Simulation summary

Q: What does DFT-PBE give for rhombohedral ordered Ge0.7Si0.3 (R3m, No. 160)?
A: The hole effective mass (harmonic mean over directions) is 0.069 mₑ.

Q: What does PET-MAD-S 1.6 (machine-learned potential) give for ZnGeTe2 (R-3m)?
A: The minimum optical phonon frequency ω_min at the Γ point (imaginary modes negative) is -57.98 cm-1.

Q: What does DFT-PBE give for orthorhombic TiO2 (Cmc21, No. 36)?
A: The average volume per atom is 24.8 Å3/atom.
When TiO2 (P42/mnm) is measured, the volume is 10.40 Å³/atom (diffraction).

Q: What does DFT-PBEsol give for orthorhombic Hg2PbSeTe2 (Imm2, No. 44)?
A: The average volume per atom is 36.1 Å3/atom.

Q: What does DFT-PBEsol give for trigonal Zr2HfCN2 (P3m1, No. 156) (+2.4% uniaxial strain along [0001], other dimensions held)?
A: The electronic density of states near the Fermi level (within about 0.2 eV) is 0.287 states/eV per atom, the E_strain is 9.423 meV per atom and the uniaxial tensile stress (negative in compression) is 10.50 GPa.

Q: What does vdW-DF-cx give for B2 RuZr?
A: The K_0 is 198 GPa.

Q: What does DFT-PBE give for tetragonal NiCoPtSi6 (I4mm, No. 107) (at 6 GPa)?
A: The calculated E_g is 0.00 eV.

Task: estimate the DFT-PBEsol result for rhombohedral ordered In0.8Ga0.2As (R3m, No. 160).
Answer: enthalpy of formation -0.20 eV atom⁻¹

Task: estimate the DFT-PBEsol result for Cu2CoSnS4 (C2).
Answer: average volume per atom 18.8 Å3/atom
In experiments on Cu2CoSnS4 (I-42m), the volume is 19.63 Å³/atom (diffraction).

Q: What does DFT-PBEsol give for Cu2In2S3Se (C2) (+1% uniaxial strain along [010])?
A: The minimum optical phonon frequency ω_min at the Γ point (imaginary modes negative) is 66.70 cm-1.

Task: estimate the SevenNet-l3i5 (machine-learned potential) result for GaAlNP (P3m1) (+1.6% biaxial strain in the (0001) plane, other dimensions held).
Answer: minimum optical phonon frequency ω_min at the Γ point (imaginary modes negative) 58.35 cm-1

Task: estimate the DFT-HSE06 result for monoclinic V3Al3N8 (Pm, No. 6).
Answer: calculated direct gap E_g,dir 1.629 eV